Formula	Symmetry	System	Theory	Remark	Result	expt.
tetragonal Sr2NiTeO6	I4/m, tetragonal	neutral Sr-site vacancy, 30-atom simulation cell	PBEsol	not the ground state; doubtful: the moment doesn't fit the electron count, so bands are partly filled on this k-mesh	total magnetic moment per cell 2.375 μ_B; max. atomic spin moment ms 1.310 μ_B	-
tetragonal TaTi2Nb12	I4/m, tetragonal	-	r2SCAN-L	-	N(E) within ~0.4 eV of EF 1.474 states/eV per atom	-
tetragonal RbCl2	I4/mmm, tetragonal	F incorporated on the Cl sublattice (6-fold site), on 1 of 20 sublattice sites	DD-r2SCANH	-	computed max. energy gap near EF 5.029 eV; computed HOMO-LUMO gap 5.029 eV	-
tetragonal Rh2CoSn	I4/mmm, tetragonal	-	r2SCAN	-	total magnetic moment per atom 0.55 Bohr magnetons per atom	saturation moment per atom 0.61 μB
tetragonal TaNbCu3Al3	P4mm, tetragonal	-	PBEsol	-	N(E) within ~0.4 eV of EF 0.550 states/eV per atom	-
tetragonal V4Pt5Pd	P4/mmm, tetragonal	-	WC	-	N(E) within ~0.4 eV of EF 0.834 states/eV per atom	-
Sc2Hf5ZrN8	I4/mmm	-	r2SCAN	-	atomic volume 11.5 Å3/atom	-
hexagonal Au4Ag7	P-6m2, hexagonal	Cd incorporated on the Au sublattice (11-fold site), on 1 of 16 sublattice sites	r2SCAN+D3(BJ)	-	N(E) within ~0.4 eV of EF 0.274 states/eV per atom	-
orthorhombic BaSr8MgLa2	Imm2, orthorhombic	-	PBEsol	-	atomic volume 45.5 Å3/atom	-
tetragonal La2Pt4Al3Sn	P-4m2, tetragonal	Zn incorporated on the Al sublattice (4-fold site), 16.7% Zn substitution	r2SCAN	-	unit-cell parameter a 4.409 Å; lattice constant c 10.40 Å; mean distance between the dopant and its 4 nearest neighbours 2.713 Å; atomic volume change ΔΩ/Ω0 -0.088 %	-
monoclinic Rb3FeO3	C2/m, monoclinic	Mg incorporated on the Fe sublattice, on 1 of 6 sublattice sites	r2SCAN+rVV10	doubtful: it includes the strain energy of another functional's geometry	substitution energy -0.68 eV	-
tetragonal MnPd3Ga2	P4/mmm, tetragonal	neutral Ga antisite on the Mn site, pure-element reservoirs, 24-atom supercell	PBEsol	-	energy of formation -0.99 eV	-